Q: What does DFT-r2SCAN give for trigonal YHf2N3 (space group P-3m1, trigonal)?
A: The B_0 is 241 GPa.

Task: estimate the DFT-r2SCAN result for LiNbO3-type FeInO3 (space group R3c, rhombohedral).
Answer: B_0 181 GPa

Q: What does r2SCAN+rVV10 give for rhombohedral Hg3In2Se6 (space group R3, rhombohedral)?
A: The B_0 is 34 GPa.

Task: estimate the DFT-r2SCAN result for monoclinic ordered Hf0.5Ti2.5N2 (space group C2/m, monoclinic).
Answer: B_0 216 GPa

Q: What does r2SCAN+U give for orthorhombic Ti2VO5 (space group Cmcm, orthorhombic)?
A: The B_0 is 191 GPa.

Task: estimate the r2SCAN+U result for tetragonal Rb3CuO2 (space group P41212, tetragonal).
Answer: B_0 25 GPa

Task: estimate the r2SCAN+U result for SrMgCrF7 (space group P21/c).
Answer: B_0 60 GPa

Task: estimate the DFT-r2SCAN result for rhombohedral Cs10Mo6N15 (space group R-3c, rhombohedral).
Answer: B_0 45 GPa

Task: estimate the DFT-r2SCAN result for rhombohedral CaNiF6 (space group R-3, rhombohedral).
Answer: B_0 28 GPa

Q: What does r2SCAN+U give for orthorhombic Ba2MgTiO5 (space group Ima2, orthorhombic)?
A: The B_0 is 80 GPa.

Task: estimate the DFT-r2SCAN result for orthorhombic MgAlCrO4 (space group Imma, orthorhombic).
Answer: B_0 194 GPa

Q: What does r2SCAN+rVV10 give for orthorhombic CdGaON (space group Pca21, orthorhombic)?
A: The B_0 is 152 GPa.

Task: estimate the DFT-r2SCAN result for alpha-manganous sulfide.
Answer: B_0 84 GPa
Experiment gives MnS (Fm-3m) a bulk modulus of 81 GPa (298 K, isothermal).

Q: What does DFT-PBEsol give for tetragonal tungsten monoboride?
A: The B_0 is 362 GPa.
Experimentally, it has a bulk modulus of 381 GPa (powder, radial X-ray diffraction in a diamond anvil cell to 36 GPa).

Q: What does r2SCAN+rVV10 give for MgTiIn2 (space group P4/mmm)?
A: The B_0 is 75 GPa.

Q: What does r2SCAN+rVV10 give for Bi2Si3O9 (space group P63/m)?
A: The B_0 is 67 GPa.

Q: What does DFT-r2SCAN give for rhombohedral Ra3Y4O9 (space group R32, rhombohedral)?
A: The B_0 is 107 GPa.

Q: What does r2SCAN+rVV10 give for LiBeB (space group P21/m)?
A: The B_0 is 55 GPa.

Q: What does DFT-r2SCAN give for WC-type ZrSe?
A: The B_0 is 126 GPa.

Task: estimate the DFT-r2SCAN result for monoclinic Pt8Si2B (space group C2/m, monoclinic).
Answer: B_0 227 GPa

Q: What does DFT (LDA) give for monoclinic NdFeGe2 (space group P21/m, monoclinic)?
A: The B_0 is 123 GPa.

Q: What does DFT-r2SCAN give for rhombohedral Ti3MoC4 (space group R-3m, rhombohedral)?
A: The B_0 is 286 GPa.

Task: estimate the r2SCAN+U result for orthorhombic chromous orthosilicate (space group Fddd, orthorhombic).
Answer: B_0 117 GPa
In the lab, it shows a bulk modulus of 95 GPa.

Q: What does DFT-r2SCAN give for hexagonal Nd2Zn6Ge3 (space group P-62m, hexagonal)?
A: The B_0 is 86 GPa.

Task: estimate the DFT-r2SCAN result for tetragonal strontium pernitride (space group I4/mmm, tetragonal).
Answer: B_0 75 GPa
In experiments on it, the bulk modulus is 78 GPa (298 K, synchrotron powder XRD in a diamond-anvil cell).

Q: What does DFT-r2SCAN give for C15 CaNi2 (space group Fd-3m, cubic)?
A: The B_0 is 101 GPa.

Q: What does r2SCAN+rVV10 give for triclinic CsAs2Te4 (space group P1, triclinic)?
A: The B_0 is 14 GPa.

Q: What does r2SCAN+rVV10 give for ZnAlAsSe (space group R3m)?
A: The B_0 is 72 GPa.

Q: What does DFT-r2SCAN give for orthorhombic Pd5Au3 (space group Cmmm, orthorhombic)?
A: The B_0 is 173 GPa.

Q: What does DFT-r2SCAN give for cubic Ag3Ge5P6 (space group I-43m, cubic)?
A: The B_0 is 73 GPa.

Q: What does DFT-r2SCAN give for tetragonal Zn4BeS5 (space group I-4m2, tetragonal)?
A: The B_0 is 82 GPa.

Task: estimate the r2SCAN+U result for triclinic Sr2Cu(SeO3)3 (space group P-1, triclinic).
Answer: B_0 48 GPa